DFT results

Sr2SiS4 [P21/m] by SevenNet-l3i5 (machine-learned potential) (remark: without LO-TO splitting) → highest Γ-point phonon frequency 516 cm-1
GaAl4N5 [Imm2], +1% uniaxial strain along [100] by HSE06 hybrid DFT → calculated minimum direct band gap 4.451 eV
tetragonal Ba2ZrGeO6 [P4/mmm, No. 123] by MACE-MPA-0 (machine-learned potential) → E_form -2.8 eV per atom
orthorhombic Cr5Pt [Cmmm, No. 65] by r2SCAN meta-GGA (remark: doubtful) → mean atomic volume 14 A^3/atom
RbCdSbBr3Cl3 [P1] by HSE06 hybrid DFT → calculated minimum direct band gap 3.970 eV
beta-mercury(II) sulfide, +1% [001] uniaxial strain by optPBE-vdW → mean atomic volume 27 A^3/atom [measured: unstrained HgS (F-43m): volume 25.05 Å³/atom (diffraction)]
SnGePb6 [P3m1] by PET-MAD-S 1.6 (machine-learned potential) → polycrystalline shear modulus in the Voigt-Reuss-Hill approximation 12.68 GPa, Hill-averaged Young's modulus 33.90 GPa, C11 52.75 GPa, C12 27.13 GPa, C13 22.69 GPa, C33 61.41 GPa
monoclinic ZrTiVS6 [Cm, No. 8] by rVV10 → E_form -1.3 eV per atom